Simulation summary

According to r²SCAN+D4, Br10Cl2N4P4 [P-1] has an atomic volume of 27.4 Å³/atom.
At the DFT-PBE level, O2V(B) [C2/m] shows an atomic volume of 11.4 Å³/atom. As measured, it has a volume of 11.42 Å³/atom (diffraction).
According to r²SCAN+rVV10, F4Ge3O4 [P2/m] has a net magnetic moment μ of 0.00 μB per atom.
At the DFT-PBE level, CFe7Zn [I-4m2] shows a ρ_calc of 7.71 g/cm³, an energy above the convex hull of competing phases of 51 meV/atom, a cohesive energy (E_coh) of 4.77 eV per atom and a DOS(EF) of 0.83 per eV per atom.
According to DFT-r2SCAN, Co2H7Mg2O8 [Pm] has an E_f of -1.50 eV per atom.
At the DFT-HSE06 level, cubic CdF3Rb shows an E_f of -2.56 eV per atom.
According to DFT-r2SCAN, Ga2K [Imma] has a net magnetic moment μ of 0.00 μB per atom.
At the DFT-r2SCAN level, Al4CeIr4 [P4/nmm] shows an atomic volume of 16.1 Å³/atom.
According to DFT-r2SCAN, Lu2O9Zr3 [P1] has a static k value of 20.2.
At the DFT-PBE level, K2O7S2 [Cm] shows a calculated direct gap Eg^dir of 4.99 eV.
According to DFT-r2SCAN, ordered Rb1.25K0.75O [Pm] has a ρ_calc of 3.85 g/cm³, an energy above the convex hull of competing phases of 13 meV/atom and a cohesive energy (E_coh) of 2.56 eV per atom.
At the DFT-HSE06 level, YPaBr8 [Cm] shows a calculated direct gap Eg^dir of 2.55 eV.
At the DFT-r2SCAN level, zb-AsMn shows a ρ_calc of 4.61 g/cm³, an energy above the convex hull of competing phases of 282 meV/atom, a cohesive energy (E_coh) of 3.21 eV per atom and a DOS(EF) of 0.35 per eV per atom. In the lab, AsMn (phase not stated) shows a density of 6.18 g/cm³ (hexagonal).
According to DFT-r2SCAN, Co2F6Li [P42/mnm] has an E_f of -2.46 eV per atom.
At the r²SCAN+rVV10 level, FO2Sb [C2/m] shows a bulk modulus of 75 GPa.
At the DFT-r2SCAN level, KTh2Se6 [Immm] (no spin) shows an atomic volume of 29.1 Å³/atom.